According to SevenNet-l3i5 (machine-learned potential), a 2D form of WReS4 (Cm) (1 layer) (remark: doubtful: it includes the strain energy of another functional's geometry) has a heat of formation of -0.6 eV per atom.

According to DFT-LDA, PtCu2 (P21/m) (remark: doubtful: it includes the strain energy of another functional's geometry) has a heat of formation of -0.1 eV per atom.

According to MACE-MPA-0 (machine-learned potential), RhCoPt2 (C2/m) has a heat of formation of 0.0 eV per atom.

According to DFT (PBE), TaNb2Ru9 (P-3m1) (remark: doubtful: it includes the strain energy of another functional's geometry) has a heat of formation of -0.1 eV per atom.

According to DFT (PBE), TiNbGeSi3 (C222) (remark: doubtful: it includes the strain energy of another functional's geometry) has a heat of formation of -0.5 eV per atom.

At the DFT-LDA level, Cd2SnO4 (Pbam) (remark: doubtful: it includes the strain energy of another functional's geometry) shows a heat of formation of -1.7 eV per atom.

According to DFT (PBE), TiNbGe2Si2 (C2) has a heat of formation of -0.4 eV per atom.

At the MACE-MPA-0+D3(BJ) (machine-learned potential) level, a 2D form of 1T-SnSe2 (1 layer) shows a heat of formation of -0.3 eV per atom.

At the DFT (PBE) level, Sr3CdFe2O6 (C2/m) shows a heat of formation of -1.9 eV per atom.

According to vdW-DF-C09, Ta2Nb3N5 (Amm2) has a heat of formation of -1.6 eV per atom.

At the PET-OMat-S (machine-learned potential) level, Zn2Ge2AsP3 (C2) shows a heat of formation of -0.2 eV per atom.

At the DFT (PBEsol) level, SrNb3C6 (R3m) (remark: doubtful: it includes the strain energy of another functional's geometry) shows a heat of formation of 0.1 eV per atom.

According to DFT (PBEsol), SnSi3CGe3 (Cm) has a heat of formation of 0.2 eV per atom.

According to DFT (PBEsol), YInN2 (P4/mmm) has a heat of formation of -0.8 eV per atom.

According to MACE-MPA-0 (machine-learned potential), Mg2CuZnO4 (Pmmm) has a heat of formation of -1.9 eV per atom.

According to r2SCAN meta-GGA, β-quartz GeO2 has a heat of formation of -1.7 eV per atom. As measured, GeO2 (phase not stated) has a formation enthalpy of -580 kJ/mol (298 K).

At the PET-MAD-S 1.6 (machine-learned potential) level, In3GaAl2P2As4 (P1) shows a heat of formation of -0.5 eV per atom.

According to PET-OMat-S (machine-learned potential), PtNiGe2 (P21/m) has a heat of formation of -0.4 eV per atom.

At the vdW-DF level, Ge2SSe (Pmc21) (remark: doubtful: it includes the strain energy of another functional's geometry) shows a heat of formation of -0.3 eV per atom.

At the revPBE level, KLiTaNbO6 (R3) (remark: doubtful: it includes the strain energy of another functional's geometry) shows a heat of formation of -2.4 eV per atom.

At the r2SCAN meta-GGA level, ferroselite (FeSe2) shows a heat of formation of -0.3 eV per atom. Experiment gives it a formation enthalpy of -109 kJ/mol (give or take 0.052, at 298 K).

At the r2SCAN meta-GGA level, Cs2Rb3KBr6 (Cmmm) shows a heat of formation of -2.1 eV per atom.

At the PET-MAD-S 1.6 (machine-learned potential) level, GaAl3As4 (Pm) shows a heat of formation of -0.6 eV per atom.

At the PBE+D3(BJ) level, Hf2ZrS2Se4 (P3m1) shows a heat of formation of -1.5 eV per atom.

According to DFT (PBEsol), Al8AsP7 (P3m1) has a heat of formation of -0.6 eV per atom.

At the DFT (PBE) level, RbK2AuO (P4/mmm) shows a heat of formation of -0.7 eV per atom.

According to r2SCAN+D4, P2S3 (C2/m) has a heat of formation of -0.1 eV per atom. In experiments on P2S3 (phase not stated), the formation enthalpy is -19.2 kcal/mol (relative to white phosphorus).

According to DFT (PBEsol), FeNiB2 (Pmn21) has a heat of formation of -0.4 eV per atom.

At the r2SCAN meta-GGA level, Hf2ZrSnO8 (P1) shows a heat of formation of -3.4 eV per atom.

According to PET-MAD-S 1.6 (machine-learned potential), wurtzite HgS has a heat of formation of -0.2 eV per atom. Measurements on HgS (P3121) find a formation enthalpy of -58.16 kJ/mol, or -0.3014 eV/atom (298 K, red form).

At the DFT-LDA level, Ba3HfO5 (I4/mcm) (remark: doubtful: it includes the strain energy of another functional's geometry) shows a heat of formation of -3.1 eV per atom.

At the PW91 level, HP3-SiS2 shows a heat of formation of -0.6 eV per atom. Measurements on SiS2 (Ibam) find a formation enthalpy of -250.6 kJ/mol (298 K).